Computed values

At the r²SCAN level, Ir3B2 [Fdd2, no. 43] shows an E_f of -0.21 eV atom⁻¹.
At the r²SCAN level, Al8Ag3La3 [Immm, no. 71] shows an E_f of -0.41 eV atom⁻¹.
At the r²SCAN+rVV10 level, C14H11N2O11Tb [P-1] shows an E_f of -0.82 eV atom⁻¹.
According to r²SCAN+rVV10, ScNaCs2Sb2 [Ibam, no. 72] has an E_f of -0.85 eV atom⁻¹.
According to r²SCAN, PtMg3 [P6_3/mmc, no. 194] has an E_f of -0.60 eV atom⁻¹. As measured, PtMg3 (P63cm) has a formation enthalpy of -215.6 kJ/mol (powder, 298 K, solution calorimetry).
At the r²SCAN level, Hg2Er [P6/mmm, no. 191] shows an E_f of -0.46 eV atom⁻¹.
At the r²SCAN level, Pu3YLi4S8 [R-3m, no. 166] shows an E_f of -1.96 eV atom⁻¹.
At the r²SCAN level, Zn13Ni [C2/m, no. 12] shows an E_f of -0.07 eV atom⁻¹.
According to r²SCAN, Al3Ni12Zr [P4/mmm, no. 123] has an E_f of -0.42 eV atom⁻¹.
According to r²SCAN+rVV10, URbCsSe3 [C2/c, no. 15] has an E_f of -1.48 eV atom⁻¹.
At the r²SCAN+rVV10 level, K4FrCl5 [Immm, no. 71] shows an E_f of -2.25 eV atom⁻¹.
According to r²SCAN, AlCuAc2O6 [P4/mmm, no. 123] has an E_f of -2.92 eV atom⁻¹.